Q: What does SevenNet-0 (machine-learned potential) give for tetragonal Mg9InAl2 [P4/mmm]?
A: The volume is 21.6 Å³ per atom.

Q: What does r2SCAN give for monoclinic TlHfS2Cl [P21/m] (+1.5% uniaxial deformation along [010]) (remark: without LO-TO splitting)?
A: The highest zone-center phonon is 332 cm⁻¹.

Q: What does PBEsol give for hexagonal CsLiSe [P-6m2] (remark: doubtful: two programs disagree under PBEsol)?
A: The birefringence (extraordinary less ordinary index) is 0.122.

Task: estimate the LDA result for ScCu5 [F-43m].
Answer: density of states within about 0.2 eV of the Fermi level 0.573 states/eV per atom

Task: estimate the HSE06 result for tetragonal Ag2HgGeSe4 [I-42m].
Answer: electron effective mass 0.07 electron masses

Q: What does HSE06 give for tetragonal Ag2ZnSiTe4 [I-4]?
A: The calculated smallest direct gap is 1.556 eV and the hole mass (harmonic mean over directions) is 0.271 m_e.

Task: estimate the rSCAN result for TaTi2W3C3 [P3m1].
Answer: density of states within about 0.2 eV of the Fermi level 0.413 states/eV per atom

Q: What does PET-MAD-S 1.6 (machine-learned potential) give for Nb4N5 [I4/m] (+1.6% biaxial strain in the (001) plane, other dimensions held) (remark: without LO-TO splitting)?
A: The highest zone-center phonon is 577 cm⁻¹.

Q: What does r2SCAN+rVV10 give for monoclinic WF5 [C2/c]?
A: The volume is 13.2 Å³ per atom.

Task: estimate the HSE06 result for orthorhombic FrK3Br4 [Cmmm].
Answer: calculated smallest direct gap 5.181 eV

Task: estimate the r2SCAN result for triclinic RbLi2InBrCl5 [P1].
Answer: highest zone-centre vibration of the computed cell 312.4 cm⁻¹ and energy of mixing from RbLi2InCl6 and RbLi2InBr6 in the R-3 structure 0.252 meV/atom

Q: What does r2SCAN give for monoclinic ordered Cd0.75Zn0.25S0.75Te0.25 [Pm] (-0.5% isotropic strain within the (010) plane)?
A: The energy relative to the unstrained cell is 0.336 meV/atom and the mean in-plane stress, positive in tension is -0.414 GPa.

Task: estimate the PBEsol result for tetragonal BeCu2SiSe4 [I-42m].
Answer: lowest optical phonon at the zone centre (negative if imaginary) 80.24 cm⁻¹, mean lattice thermal conductivity at 300 K 9.355 W/(m K), lattice thermal conductivity across the c axis at 300 K 10.06 W/(m K), lattice thermal conductivity along the c axis at 300 K 7.942 W/(m K) and mean lattice thermal conductivity at 300 K with a single isotope of each element 9.599 W/(m K)

Q: What does HSE06+BSE give for ilmenite-type LiNbO3 [R-3]?
A: The binding energy of the lowest direct exciton is 1.016 eV, the energy of the lowest bright exciton is 4.612 eV and the refractive index at 589 nm with excitons is 2.199.
In experiments on LiNbO3 (R3c), the refractive index is 2.2 (at 1550 nm).

Q: What does PBEsol give for tetragonal BaScZn [P4/mmm]?
A: The elastic constant C33 is 56.40 GPa, the elastic constant C44 is 21.55 GPa, the Drude plasma energy (mean over directions) is 3.531 eV, the Drude plasma energy (in the basal plane) is 3.751 eV, the Drude plasma energy (along c) is 3.045 eV and the resistivity times mean free path, ρλ (mean over directions) is 14.14 10⁻¹⁶ Ω m².

Task: estimate the PBEsol result for orthorhombic HgF2 [Pnma] (+1% uniaxial deformation along [100]).
Answer: volume 13.0 Å³ per atom
When unstrained HgF2 (Fm-3m) is measured, the volume is 14.17 Å³/atom (diffraction).